First-principles data

[r2SCAN] CuAu-I-type MnPt: lattice constant a = 2.847 Å, lattice constant c = 3.646 Å [experiment: a = 2.83, c = 3.66 Å (diffraction)]
[HISS] nickel germanide (Ni3Ge), (100) thin film, about 9 Å thick: work function = 4.79 eV
[PBEsol] FeCoPt2O6 [Cmmm] (remark: doubtful): energy of mixing from CoPtO3 and FePtO3 in the Cmmm structure = -26.29 meV/atom
[LDA] BaSn2O3 [Imma] (remark: doubtful: it includes the strain energy of another functional's geometry): formation energy = -2.03 eV/atom
[HSE06] LiTl2TiCl6 [R-3]: largest spin moment on one atom = 0.878 μB
[mBEEF] titanium chromium silicide (Ti3Cr2Si3) [P63/mcm], point defect V_Si^0, 32-atom cell, from the pure elements (remark: doubtful: it includes the strain energy of another functional's geometry): formation energy = 3.38 eV
[r2SCAN] Cs2HKO8Se2 [C2/m]: calculated band gap = 4.81 eV
[rev-vdW-DF2] intermetallic Pd3In [Pm-3m]: density of states within about 0.4 eV of the Fermi level = 0.753 states/eV per atom